Q: What does rev-vdW-DF2 give for Sn substituting for As in Fe2AsI in P4mm (12.5% Sn)?
A: The lattice constant a is 3.586 Å, the lattice constant c is 6.201 Å, the average distance from the impurity site to the 4 nearest atoms is 2.635 Å and the lattice volume change on a per-atom basis is 0.966 %.

Task: estimate the r2SCAN meta-GGA result for a neutral missing O atom (V_O) (site 2 of 4) in HfSn2GeO8 in Imm2 (36-atom simulation cell, with respect to the elemental phases).
Answer: formation energy 4.8 eV

Experiment gives unstrained GeS2 (amorphous, glass) an optical gap of 3.2 eV (approximate).
Task: estimate the r²SCAN+D3(BJ) result for GeS2 in Ibam (under -2.4% of biaxial strain in the (001) plane).
Answer: calculated largest gap near EF 1.730 eV and calculated energy gap between occupied and unoccupied states 1.730 eV

As measured, Ta2O5 (phase not stated) has an electron affinity of 3.3 eV.
Task: estimate the PW91 result for the Ta2O5 (010) surface in Cmmm (19.5 Å thin film).
Answer: EA 4.7 eV

Task: estimate the HSE06 hybrid DFT result for ScAlN2 in Pna21.
Answer: calculated Eg (direct) 4.354 eV

Q: What does PET-OMAD-S (machine-learned potential) give for a neutral missing Zr atom (V_Zr) (site 1 of 2) in HfZrMoN3 in P3m1 (48-atom simulation cell, with respect to the elemental phases)?
A: The formation energy is 3.0 eV.

Q: What does revPBE give for neutral F in an interstitial position (F_i) in cotunnite-type CaH2 (supercell of 24 atoms) (remark: doubtful)?
A: The total magnetic moment per cell is 1 μ_B and the maximum local spin moment is 0.274 μ_B.

Task: estimate the DFT (PBEsol) result for ZnNi2O4 in Fd-3m.
Answer: average volume per atom 10 A^3/atom

Q: What does r²SCAN+rVV10 give for a 2D form of HfS2 in P63mc (layer count 1)?
A: The EA is 5.1 eV.

Task: estimate the PET-MAD-S 1.6 (machine-learned potential) result for CaCdF4 in R-3m.
Answer: ΔHf -3.4 eV/atom

Task: estimate the HSE06 hybrid DFT result for the cotunnite PbF2 (010) surface (7.8 Å thin film).
Answer: VBM depth below vacuum 7.7 eV

Measurements on AuSn (P63/mmc) find a volume of 22.35 Å³/atom (diffraction).
Q: What does DFT-LDA give for δ-AuSn in P63/mmc?
A: The average volume per atom is 22 A^3/atom.

Task: estimate the r²SCAN+rVV10 result for a sheet of H2NiO2 in P-3m1 (3 layers).
Answer: me* 0.74 m_0

Task: estimate the DFT (PBEsol) result for the rock-salt AgCl (001) surface in Fm-3m (8.4 Å thin film) (remark: doubtful: it includes the strain energy of another functional's geometry).
Answer: surface energy γ 0.2 J m-2

Task: estimate the r2SCAN meta-GGA result for a neutral missing S atom (V_S) in Mg2Cd2STe3 in Pmm2 (supercell of 32 atoms).
Answer: average nearest-neighbor outward relaxation at the defect site -0.217 Å and maximum host-atom displacement 0.762 Å

Task: estimate the SevenNet-0 (machine-learned potential) result for ZrTiSi2 in Pmc21.
Answer: modulus of rigidity (Hill average) 66.01 GPa and E_VRH 171.7 GPa

Task: estimate the DFT-LDA result for Y3NiPd2Al3 in P-6.
Answer: ΔHf -0.8 eV/atom

Q: What does DFT (PBEsol) give for a substitutional Br impurity at the S site (Br_S) (site 1 of 3) in Rb2GeS3 in C2/m (doped with 5.56% bromine)?
A: The lattice constant a is 13.52 Å, the unit cell dimension b is 6.825 Å, the lattice constant c is 9.773 Å, the average nearest-neighbor distance at the doped site is 2.819 Å and the lattice volume change on a per-atom basis is 1.486 %.

Q: What does PET-OMAD-S (machine-learned potential) give for the (111) surface of PdTe2 in Pa-3 (3.8 Å film)?
A: The surface energy γ is 0.5 J m-2.

Q: What does DFT-LDA give for the (0001) surface of WCoAl in P3112 (4.3 Å film)?
A: The work function is 4.8 eV.

Q: What does MACE-MPA-0 (machine-learned potential) give for Na4Li2MnCl8 in I4/mmm (remark: doubtful: the cell and its end members may not have kept one structure)?
A: The mixing energy relative to Na6MnCl8 and Li6MnCl8 in the Fm-3m structure is 21.00 meV/atom.

Q: What does HSEsol give for the (10-10) face of hexagonal diamond (C) (H-terminated 6.5 Å slab)?
A: The EA is 0.8 eV.

Q: What does PET-OMat-S (machine-learned potential) give for MgZnSe2 in R3m?
A: The average volume per atom is 25 A^3/atom.

Q: What does rev-vdW-DF2 give for a substitutional Sb impurity at the Mo site (Sb_Mo) in TiMoSeTe3 in P3m1 (sublattice concentration 1/4) (remark: doubtful)?
A: The substitution energy E_sub is 2.5 eV.

Q: What does PET-OMat-S (machine-learned potential) give for Sn substituting for Bi in InCo3BiS2 in R-3m (1 in 4)?
A: The substitution energy E_sub is -0.7 eV.

Q: What does PBE+D3(BJ) give for a sheet of WSSe in R3m (4 layers)?
A: The cleavage energy is 0.7 J m-2.

Task: estimate the DFT (PBEsol) result for the Ga2AlAs3 (11-20) surface in P3m1 (8.1 Å thin film) (remark: doubtful: it includes the strain energy of another functional's geometry).
Answer: surface energy γ 0.7 J m-2

Q: What does MACE-MPA-0 (machine-learned potential) give for the (10-11) surface of Fe2Ni in P-3m1 (5.9 Å film)?
A: The surface energy γ is 2.3 J m-2.

Task: estimate the DFT (PBEsol) result for the (110) surface of B2 MgY in Pm-3m (13.4 Å film).
Answer: density of states within about 0.2 eV of the Fermi energy 1.279 states/eV per atom

Q: What does LDA+U give for a substitutional Ag impurity at the Ca site (Ag_Ca) (6-fold site) in Ca2AsCl in P3m1 (+1.5% biaxial strain in the (0001) plane (indexed on the ordered cell), 1 in 18) (remark: doubtful: the moment doesn't fit the electron count, so bands are partly filled on this k-mesh)?
A: The total magnetic moment per cell is 0.877 μ_B and the maximum local spin moment is 0.066 μ_B.

Q: What does DFT (PBEsol) give for a 2D form of 6H-CdI2 in P-3m1 (N = 4 layers)?
A: The EA is 4.1 eV.

Task: estimate the MS2 result for TiSi2O6 in C2 (remark: doubtful: it includes the strain energy of another functional's geometry).
Answer: mixing energy relative to SiO2 and TiO2 in the P3221 structure 1.856 meV/atom